Simulation summary

## delta-lithium aluminate
r²SCAN results
volume per atom: 8 Å³ per atom
experimental value: LiAlO2 (P41212): volume = 10.52 Å³/atom (diffraction)

## KNiBr3 (No. 140)
r2SCAN+rVV10 results
volume per atom: 26 Å³ per atom

## cubic SrVO3
r²SCAN results
volume per atom: 11 Å³ per atom
experimental value: volume = 11.32 Å³/atom (diffraction)

## TbLuS3 (Cmcm)
r²SCAN results
volume per atom: 22 Å³ per atom

## ScMoC2 (No. 194)
r²SCAN results
volume per atom: 11 Å³ per atom

## CsHgBr3 (No. 221)
r²SCAN results
volume per atom: 35 Å³ per atom
experimental value: volume = 38.42 Å³/atom (diffraction)

## Rb2Sr(O2)2 (No. 72)
r²SCAN results
volume per atom: 21 Å³ per atom

## lithium triborate (No. 1)
r2SCAN+D4 results
volume per atom: 8 Å³ per atom
experimental value: LiB3O5 (Pna21): volume = 8.98 Å³/atom (123 K, diffraction)